DFT results

Crystal, Space group, System, Functional, Remark, Result, experiment
LiTbMgWN4, Pc, -, r2SCAN, 4f moments left out, total magnetic moment per atom 0.00 μB per atom, -
Y2Mg2Ru, I4/mmm, -, r2SCAN+rVV10, -, shear modulus G 32 GPa; Young's modulus 81 GPa, -
GaS, Pnnm, -, r2SCAN, -, ΔHf -0.72 eV atom⁻¹, "GaS (hexagonal, P63/mmc): formation enthalpy -209.2 kJ/mol, or -1.084 eV/atom (298 K)"
Ba3Hf4Ta4O21, Cmcm, -, r2SCAN, -, ΔHf -3.46 eV atom⁻¹, -
ordered In0.5Al0.5F3, P312, temperature: 300, HSE06, -, c-axis lattice thermal conductivity at 300 K from the Boltzmann transport equation with HSE06 13.91 W/(m·K), -
K2Cu3Se3, P63/mcm, (0001) surface, r2SCAN+rVV10, -, electron work function 1.70 eV, -
Be3TeS2, Cmc21, temperature: 300, Boltzmann equation in r2SCAN+rVV10, -, "average lattice thermal conductivity at 300 K from the Boltzmann transport equation with r2SCAN 31.50 W/(m·K); lattice thermal conductivity along the least conductive direction at 300 K (dispersion-corrected r2SCAN) 28.2 W/(m·K); r2SCAN Boltzmann-transport lattice thermal conductivity anisotropy (highest/lowest direction) at 300 K 1.27; ⟨Γ/ω⟩ (phonon BTE, r2SCAN, 300 K) 0.37 %; relative coherence contribution to the lattice thermal conductivity at 300 K (BTE, r2SCAN) 0.36 %", -
MnGe2O6, P42/mnm, temperature: 300, r2SCAN, -, "four-phonon contribution to the total scattering rate of heat-carrying phonons at 300 K (BTE, r2SCAN) 2.6 %; κ-weighted median phonon MFP (r2SCAN, BTE, 300 K) 88.0 nm", -
K7LiNi4O8, P1, temperature: 300, "Boltzmann equation in PET-OMat, on a structure that the potential relaxed and DFT didn't", -, MLIP-predicted mean relative line width of the phonon modes at 300 K from the Peierls-Boltzmann equation 23.13 %, -
Mg4Se3S, R3m, (10-14) surface, r2SCAN+rVV10, may be polar, surface energy γ 1.05 J m-2, -
HfOCl2, Immm, -, r2SCAN+rVV10, -, shear modulus G 32 GPa; Young's modulus 77 GPa, -
ordered GaSe0.5S0.5, P63mc, -, r2SCAN+rVV10, -, volume per atom 23.1 A^3/atom, -
K2AgAuS2, P21/c, -, r2SCANh, -, calculated min. direct gap 3.07 eV; bandgap calculated with spin–orbit coupling (SOC) 2.91 eV; volumetric mass density 3.94 g/cm^3; formation energy with respect to competing phases -4 meV atom⁻¹, -
LaAu2Si2, I4/mmm, -, r2SCAN, -, volume per atom 19.6 A^3/atom, volume 19.15 Å³/atom (diffraction)
(01-12)-oriented Pt7Al3O6 surface, P-3m1, -, r2SCAN, -, electron work function 5.22 eV, -
Na2BaO, P4/nmm, spin-orbit: if heavy, r2SCAN, -, "electron-phonon resistivity at 300 K along the direction of highest conductivity 5.74 micro-ohm cm; electrical resistivity anisotropy ratio (max/min) 544.58; r2SCAN Ziman electron-phonon resistivity at 77 K, SOC-corrected where applicable 1.60 micro-ohm cm; (1/ρ)(dρ/dT) of the phonon-limited resistivity at 300 K in r2SCAN with any SOC correction 0.352 % per K; electron transport relaxation time τtr at 300 K (Drude model, r2SCAN, incl. any SOC correction) 40.4 fs; unscreened plasma frequency (r2SCAN, spin-orbit corrected where applicable) 3.76 eV", -
ordered Sn0.25Ge0.75Te, R3m, -, r2SCAN+rVV10, -, total magnetic moment per atom 0.00 μB per atom, -
Ba2GeAs2P2, I212121, -, r2SCAN, -, volumetric mass density 4.67 g/cm^3; formation energy with respect to competing phases 19 meV atom⁻¹; cohesive energy 3.78 eV atom⁻¹, -
Cu2GaRhO4, P-3m1, "temperature: 300, mass of: Ga, mass: 102.9", "Boltzmann equation in the hybrid HSE06, with Ga's mass set to 102.9", -, "average κL at 300 K (HSE06 BTE, one element's mass modified) 35.32 W/(m·K); phonon thermal conductivity κph in the best heat-conducting direction at 300 K from HSE06 Boltzmann transport, with the mass of one atomic species altered 40.36 W/(m·K); lattice thermal conductivity along the least conductive direction at 300 K (BTE, HSE06, atomic mass of one element changed) 32.80 W/(m·K); HSE06 BTE anisotropy factor of κ_lat (max/min over directions) at T = 300 K with the mass of one atomic species changed 1.23; average isotopically pure lattice thermal conductivity at 300 K (BTE, HSE06, atomic mass of one element changed) 36.11 W/(m·K); mean relative phonon linewidth at 300 K (BTE, HSE06, one element's mass changed) 1.11 %", -
ordered InSe0.25S0.75, Pm, -, r2SCAN+rVV10, -, volumetric mass density 5.37 g/cm^3; formation energy with respect to competing phases 9 meV atom⁻¹; cohesive energy 3.48 eV atom⁻¹, -
GeS2, Cmmm, -, r2SCAN+rVV10, -, ΔHf -0.36 eV atom⁻¹, "GeS2 (P21/c): formation enthalpy -125 kJ/mol (at 298 K, by fluorine bomb calorimetry)"
K2HgGeTe4, I-42m, temperature: 300, r2SCAN, -, "c-axis phonon thermal conductivity κph at T = 300 K (Boltzmann transport equation, r²SCAN meta-GGA) 0.96 W/(m·K)", -
KFeAlH6, C2/m, "(010) surface, no spin", r2SCAN+rVV10, -, surface energy γ 0.22 J m-2, -
θ-Al2O3, -, -, r2SCAN, -, total magnetic moment per atom 0.00 μB per atom, -
TaMo3, Imma, (110) surface, r2SCAN, -, electron work function 3.99 eV, -
Cu4CdZnO8, I-4m2, -, r2SCAN, -, ΔHf -0.84 eV atom⁻¹, -
AgRh2Ir3As4Te8, P-3, -, r2SCAN+rVV10, -, shear modulus G 68 GPa; Young's modulus 172 GPa, -
ordered Hf0.5Zr0.5, R-3m, -, r2SCAN+D4, -, ΔHf 0.08 eV atom⁻¹, -
ZnGa, I41md, -, r2SCAN, -, bulk modulus B 72 GPa, -
LaOS, Cmce, temperature: 300, HSE06, -, "BTE-calculated κ_latt in the direction of easiest heat flow at 300 K (DFT-HSE06) 6.85 W/(m·K); κL,avg (300 K, isotopically pure, BTE, HSE06) 5.80 W/(m·K); relative contribution of four-phonon processes to the scattering of heat-carrying modes at 300 K, from the Boltzmann transport equation with HSE06 4.9 %; κ-weighted median phonon MFP (HSE06, BTE, 300 K) 27.7 nm; lattice thermal conductivity κa at 300 K (Boltzmann transport, HSE06 hybrid functional) 3.73 W/(m·K); b-axis lattice thermal conductivity at 300 K (HSE06, phonon BTE) 6.85 W/(m·K)", -
HfTa7SbTeO25, Amm2, (102) surface, r2SCAN, may be polar, surface energy γ 1.04 J m-2, -
Cr(IO3)(SeO3), P3, (10-10) surface, r2SCAN+U, -, surface energy γ 0.83 J m-2, -